Computed values

Formula & Space group & Case & Theory & Remark & Atomic volume [Å3/atom] & experiment \\
\hline
cobalt monoboride (CoB) & P6₃/mmc & - & PBEsol & - & 7.9 & CoB (Pnma): volume 7.86 Å³/atom (diffraction) \\
Cu₄Ga₂Ni₅Pt & C2/m & - & r²SCAN & - & 11.7 & - \\
In₂N₆Sc₃Y & P3m1 & biaxially strained by +3% in the (101̄0) plane & r2SCAN+D3(BJ)-ATM+SOC & - & 12.8 & - \\
Ti2NiB2 & P4/mbm & - & SevenNet-0 (machine-learned potential) & - & 10.4 & - \\
half-Heusler GeIrNb & - & under uniaxial strain of -3% in the [111] direction & TM & doubtful: the cell isn't fully relaxed & 17.5 & unstrained GeIrNb (Pnma): volume 15.52 Å³/atom (diffraction) \\
fcc copper & - & under uniaxial strain of -1% in the [110] direction & MS-PBEl & - & 11.3 & unstrained Cu (Fm-3m): volume 11.50 Å³/atom (diffraction) \\
GaHfZnZr & F222 & - & SOGGA & - & 17.6 & - \\
silica (SiO₂) & P2₁ & under 16 GPa & SCAN+rVV10 & - & 10.6 & SiO2 (P3221) at ambient pressure: volume 12.56 Å³/atom (diffraction) \\
alpha-magnesium chloride & - & - & optPBE-vdW & - & 22.9 & volume 21.88 Å³/atom (diffraction) \\
ClFK₂ & R3̄m & - & PBEsol+D3 & - & 23.6 & - \\
Pd & Fm-3m & +2.4% uniaxial strain along [110] & EAM (force field) & - & 14.8 & unstrained Pd (Fm-3m): volume 14.75 Å³/atom (diffraction) \\
Al₃Bi₂GaN₂ & Cmm2 & - & HISS & - & 19.7 & - \\
mercury selenide (HgSe) & C2/m & - & rVV10 & - & 26.3 & HgSe (F-43m): volume 28.15 Å³/atom (diffraction) \\
Be₄HgSe₂Te₃ & R3m & - & HSE06 & - & 22.5 & - \\
CsRbV2N4 & F-43m & - & PET-OMAD-S (machine-learned potential) & - & 17.6 & - \\
BrI₃Rb₂Sn & Immm & - & r2SCAN+D3(BJ)-ATM & - & 46.2 & - \\
aluminum niobate (AlNbO₄) & F4̄3m & - & OFR2 & - & 23.6 & - \\
Bi₂O₆Sr & P3̄1m & biaxially strained by +4.5% in the (101̄0) plane & SCAN+rVV10 & - & 16.8 & unstrained Bi2O6Sr (P-31m): volume 15.77 Å³/atom (diffraction) \\
BiCu₂LaO₂Se₂ & P4mm & - & LDA & - & 16.7 & - \\
gamma-tungsten(VI) oxide & - & under uniaxial strain of -1% in the [100] direction & PBEsol & - & 13.7 & unstrained WO3 (P21/c): volume 13.24 Å³/atom (diffraction) \\
GaNiPdTi & F4̄3m & - & LDA & - & 13.2 & - \\
Na2AgBr3 & Immm & - & r²SCAN & - & 25.5 & - \\
Ag₃Pt & Pm3̄m & under uniaxial strain of +2% in the [001] direction & vdW-DF2 & - & 19.2 & - \\
GaSbSi & P3̄m1 & - & MS1 & - & 25.8 & - \\